Computed values

- PdCl2 (palladium(II) chloride) (space group Pnnm): PBE mean atomic volume 32 Å³/atom
- Ti2BC (space group P-3m1): r²SCAN mean atomic volume 11 Å³/atom
- NiPdAs4 (space group P21/c): r2SCAN+rVV10 mean atomic volume 17 Å³/atom
- K5Ti3O6F5 (space group P21): r2SCAN+rVV10 mean atomic volume 14 Å³/atom
- RbSbF6 (space group R-3): r²SCAN mean atomic volume 16 Å³/atom
- ZnGeAs2 (zinc germanium arsenide) (space group P-4m2): HSE06 mean atomic volume 23 Å³/atom; vs observed: ZnGeAs2 (I-42d): volume 22.40 Å³/atom (diffraction)
- KNa2LuF6 (space group P21): r²SCAN mean atomic volume 15 Å³/atom
- KSbCl6 (space group R-3m): r2SCAN+rVV10 mean atomic volume 28 Å³/atom
- TiS2 (titanium disulfide) (space group P-3m1): r²SCAN mean atomic volume 20 Å³/atom; vs observed: volume 19.14 Å³/atom (diffraction)
- SnICl (space group Pnma): rev-vdW-DF2 mean atomic volume 31 Å³/atom
- Li4ReRhSi2 (space group R3m): r²SCAN mean atomic volume 13 Å³/atom
- SrLaH4 (space group P4/mmm): r²SCAN mean atomic volume 16 Å³/atom